C5H13ClN2O2 (P21): theory against experiment

Volume
- calculated, r²SCAN+rVV10: 8.33 Å³/atom
- experiment: 8.52 Å³/atom (100 K, diffraction)